DFT results

As measured, WSSe (P3m1) has an optical gap of 1.84 eV (film, 1 layer, photoluminescence band centre). A two-dimensional crystal of WSSe [P3m1] (4 layers thick) was studied in r²SCAN (remark: doubtful: so small a gap may close between the k-points), where its calculated VBM–CBM gap equals 0.0 eV.

Within rSCAN, ordered Zr0.5Ti0.5GeSi [C2] is found to have a calculated VBM–CBM gap of 0.0 eV.

Within PBE0@PBE, the (11-20) surface of Zn3S2Se [P3m1] (slab thickness = 3.9 Å) is found to have a calculated VBM–CBM gap of 4.6 eV.

Within WC, a (010) film of CaMgSi (about 9 Å thick) is found to have a calculated VBM–CBM gap of 0.3 eV.